DFT results

A-type La2O3 was studied in HSE06+D3, where its V/N equals 15.8 Å³ per atom. Experiment gives La2O3 (Ia-3) a volume of 18.62 Å³/atom (diffraction).
Within HSE06, Ba1 Gd2 O5 Zn1 in Pnma (geometry optimized at the r²SCAN-D4 level) (remark: on the structure from r²SCAN+D4, of the electrons alone, at long wavelengths) is found to have a refractive index of 2.03 and a birefringence δ of 0.0223.
Within optB88-vdW, orthorhombic BaBr2 in Pnma is found to have a formation enthalpy of -2.37 eV per atom. Experiment gives it a formation enthalpy of -757.2 kJ/mol (quoted from a thermochemical compilation).
PbF2 in Fm-3m was studied in BEEF-vdW, where its isotropic modulus of rigidity equals 21.8 GPa, its orientation-averaged Young's modulus equals 58.5 GPa, its isotropic transverse contraction ratio equals 0.339, its C11 equals 96.3 GPa, its C12 equals 42.8 GPa and its C13 equals 42.8 GPa. Measurements on PbF2 (Fm-3m) find a shear modulus of 22.43 GPa (fluorite, 298 K, Hill average of single-crystal elastic constants, resonance), a Young's modulus of 60.6 GPa (β), a Poisson's ratio of 0.334 (fluorite, single crystal, 298 K, Hill average of single-crystal constants, resonance), a C11 of 88.8 GPa (fluorite, single crystal) and a C12 of 47.2 GPa (cubic, single crystal, 300 K).
foordite SnNb2O6 was studied in vdW-DF3-opt2, where its V/N equals 13.0 Å³ per atom. As measured, SnNb2O6 (C2/c) has a volume of 12.87 Å³/atom (diffraction).
M'-type YTaO4 was studied in vdW-DF3-opt2, where its a-axis lattice constant equals 5.121 Å, its cell length b equals 5.444 Å, its lattice constant c equals 5.310 Å and its unit-cell angle β equals 96.56 deg. Experimentally, YTaO4 (P2/c) has a = 5.11, c = 5.292 Å (XRD, on the paper's own axes).
Na2 O1 Sb2 Ti2 in I4/mmm was studied in r²SCAN, where its m_spin(Ti) equals 0.53 μB.
K2SO4 in Pnma was studied in PBE+D3, where its B_0 equals 32 GPa.
rock salt LiBr in Fm-3m was studied in r²SCAN, where its isotropic modulus of rigidity equals 19.8 GPa, its orientation-averaged Young's modulus equals 48.6 GPa, its isotropic transverse contraction ratio equals 0.225, its C11 equals 51.6 GPa, its C12 equals 18.5 GPa and its C13 equals 18.5 GPa. Experiment gives it a shear modulus of 14.7 GPa (rock salt, 300 K, Hill average of single-crystal elastic constants, ultrasonic pulse), a Young's modulus of 37.67 GPa (NaCl structure, polycrystal, 298 K, Voigt-Reuss-Hill average of single-crystal constants, from single-crystal elastic constants), a Poisson's ratio of 0.256 (298 K, isotropic value quoted from compiled elastic data), a C11 of 39.4 GPa (300 K) and a C12 of 18.8 GPa (rock salt, single crystal).
rock salt EuSe in Fm-3m was studied in PBEsol (remark: without LO-TO splitting), where its maximum zone-center phonon frequency (no LO-TO splitting) equals 150 cm-1. Experiment gives it a zone-centre TO phonon of 134 cm⁻¹ (cubic, 2 K, IR measurement).
D022 TaAl3 in I4/mmm was studied in rev-vdW-DF2, where its V/N equals 15.8 Å³ per atom. In experiments on TaAl3 (I4/mmm), the volume is 15.75 Å³/atom (293 K, diffraction).
chalcopyrite ZnSnP2 in I-42d was studied in RPBE, where its isotropic modulus of rigidity equals 37.6 GPa, its orientation-averaged Young's modulus equals 93.0 GPa, its isotropic transverse contraction ratio equals 0.237, its C11 equals 92.5 GPa, its C12 equals 41.7 GPa and its C13 equals 42.0 GPa.
In1 P2 Se6 Tl1 in P-1 (cell and ions relaxed in r2SCAN+rVV10) was studied in HSE06, where its calculated energy gap equals 2.17 eV.
Within HSE06, corrected for spin-orbit coupling, Pb2NbO2(SeO3)2Cl in P21 is found to have a formation enthalpy of -1.40 eV per atom.
Within HSE06, K2 Mo2 O7 in P-1 is found to have a V/N of 16.5 Å³ per atom. Measurements on it find a volume of 15.79 Å³/atom (diffraction).
Within optB88-vdW, szomolnokite (FeSO4·H2O) in C2/c is found to have an a-axis lattice constant of 7.008 Å, a cell length b of 7.652 Å, a lattice constant c of 7.596 Å and a unit-cell angle β of 116.29 deg. Measurements on it find a = 7.04, b = 7.576, c = 7.745 Å (single crystal, 113 K, single-crystal XRD, on the paper's own axes).
Ba3Gd2P4S16 in Pbcn was studied in B3LYP, where its m_spin(Gd) equals 6.99 μB.
Ge1 In2 Na2 Se6 in Cc was studied in r2SCANh, where its calculated smallest direct band-gap energy E_g,dir equals 2.51 eV. In experiments on it, the band gap is 2.47 eV (powder, UV-vis-NIR diffuse reflectance).
Within r2SCAN+D4, fluorite CeO2 is found to have a B_0 of 194 GPa. As measured, CeO2 (Fm-3m) has a bulk modulus of 202 GPa (cubic fluorite, high-pressure powder XRD).
Within r2SCAN-L, Hg3 Te4 Tl2 in C2/c is found to have a V/N of 34.7 Å³ per atom. Measurements on it find a volume of 31.42 Å³/atom (293 K, diffraction).
Within SCAN, Mn1 Sn2 in I4/mcm is found to have a V/N of 20.8 Å³ per atom. In the lab, it shows a volume of 19.94 Å³/atom (157 K, diffraction).
Within revPBE, As2 Li1 Sn2 in R-3m is found to have a formation enthalpy of -0.22 eV per atom.
Co3 V1 in P6_3/mmc was studied in AM05, where its magnetization M equals 0.00 Bohr magnetons per atom.
Within r2SCAN+D4, rock salt AgBr in Fm-3m is found to have a longitudinal sound speed of 3.08 km s⁻¹, a transverse sound velocity of 1.27 km s⁻¹ and a θ_D of 146 K. As measured, it has a longitudinal speed of sound of 2.9 km/s and a Debye temperature of 150 K.
CsCl-type CsI in Pm-3m was studied in r2SCAN+rVV10, where its zone-center TO phonon frequency equals 65.5 cm-1. Measurements on it find a zone-centre TO phonon of 63.7 cm⁻¹ (CsCl structure, 298 K, inelastic neutron scattering).
Ba1 Ga2 O8 Si2 in C2/c was studied in B3LYP (remark: of the electrons alone, at long wavelengths), where its refractive index equals 1.61 and its birefringence δ equals 0.0140.
CrSi in P213 was studied in r²SCAN, where its a-axis lattice constant equals 4.613 Å. Experimentally, it has a = 4.629 Å (B20 (FeSi type), X-ray diffraction).
Within AM05, TmPt3 in Pm-3m (remark: 4f moments left out) is found to have a magnetization M of 0.00 Bohr magnetons per atom.
Within r²SCAN, orthorhombic PdSe2 is found to have an a-axis lattice constant of 5.770 Å, a cell length b of 5.911 Å and a lattice constant c of 8.130 Å. Measurements on it find a = 5.741, b = 5.866, c = 7.691 Å (powder, on the paper's own axes).
Within HSEsol, Ge1 P4 Rb4 S12 in C2/c is found to have a calculated smallest direct band-gap energy E_g,dir of 3.31 eV.
Within vdW-DF-cx, H1 Li1 in Fm-3m is found to have an a-axis lattice constant of 4.042 Å. When it is measured, a = 4.08 Å (NaCl type, 298 K).
Ag7 P3 Pb1 S12 in P2_1/c was studied in revPBE (remark: it relaxed far from the starting structure), where its V/N equals 24.6 Å³ per atom. As measured, Ag7 P3 Pb1 S12 (P21/c) has a volume of 21.37 Å³/atom (293 K, diffraction).